PBEsol predicts that TiO2 (space group P3_221) has a lowest ω_opt(Γ) (< 0 if imaginary) of 18.31 cm^-1, a ⟨ε_∞⟩ of 3.664, an isotropically averaged refractive index n(λ → ∞) of 1.914 and a refractive index difference n_e − n_o of 0.036. When TiO2 (phase not stated) is measured, the refractive index is 2.72 (powder, at 589 nm, pigment). When TiO2 (rutile, P42/mnm) is measured, the electronic permittivity is 7 (single crystal, direction not clearly stated) and the size of the birefringence is 0.287 (visible). PBE gives GaAl2Sb3 (space group P3m1) a lowest ω_opt(Γ) (< 0 if imaginary) of 47.93 cm^-1. r2SCAN+D4 gives GaBNAs (space group P-6m2) (+2% uniaxial strain along [11-20]) a lowest ω_opt(Γ) (< 0 if imaginary) of 58.86 cm^-1. PBEsol gives Zr2N2O (space group I4/mmm) a lowest ω_opt(Γ) (< 0 if imaginary) of 164.3 cm^-1, a ⟨ε_∞⟩ of 5.908 and an isotropically averaged refractive index n(λ → ∞) of 2.431. PBE predicts that a sheet of ScSbSe2Te (+2% biaxial strain in its plane) has a lowest ω_opt(Γ) (< 0 if imaginary) of 48.69 cm^-1. PET-MAD-S 1.6 (machine-learned potential) gives a sheet of GeSSe (on the lattice of SnSSe) a lowest ω_opt(Γ) (< 0 if imaginary) of 68.25 cm^-1. MACE-MPA-0 (machine-learned potential) predicts that ordered Zr0.75Hf0.25O2 (space group P-4m2) (+1.5% biaxial strain in the (001) plane) has a lowest ω_opt(Γ) (< 0 if imaginary) of -60.93 cm^-1. SevenNet-l3i5 (machine-learned potential) predicts that cubic spinel NiRh2O4 (remark: not the ground state) has a lowest ω_opt(Γ) (< 0 if imaginary) of 97.68 cm^-1. PET-OMAD-S+D3(BJ) (machine-learned potential) predicts that NaTaS3 (space group R3c) has a lowest ω_opt(Γ) (< 0 if imaginary) of 49.99 cm^-1. PBE+D3(BJ) predicts that YAlO3 (space group P3m1) has a lowest ω_opt(Γ) (< 0 if imaginary) of 137.1 cm^-1, a ⟨ε_∞⟩ of 4.001, an isotropically averaged refractive index n(λ → ∞) of 2.000 and a refractive index difference n_e − n_o of -0.083. Experimentally, YAlO3 (Pnma) has a size of the birefringence of 0.017 (single crystal, at 589 nm). Experimentally, YAlO3 (orthorhombic distorted perovskite (Pbnm), Pnma) has an electronic permittivity of 3.625 (single crystal, along b, 300 K, spectroscopic ellipsometry). Experimentally, YAlO3 (orthorhombic, Pnma) has a refractive index of 1.938 (single crystal, at 589 nm, birefringent). PET-OMat-S (machine-learned potential) predicts that Gd3AlGe (space group Pm-3m) has a lowest ω_opt(Γ) (< 0 if imaginary) of 84.26 cm^-1. PBEsol gives a sheet of HfSSe a lowest ω_opt(Γ) (< 0 if imaginary) of 107.4 cm^-1.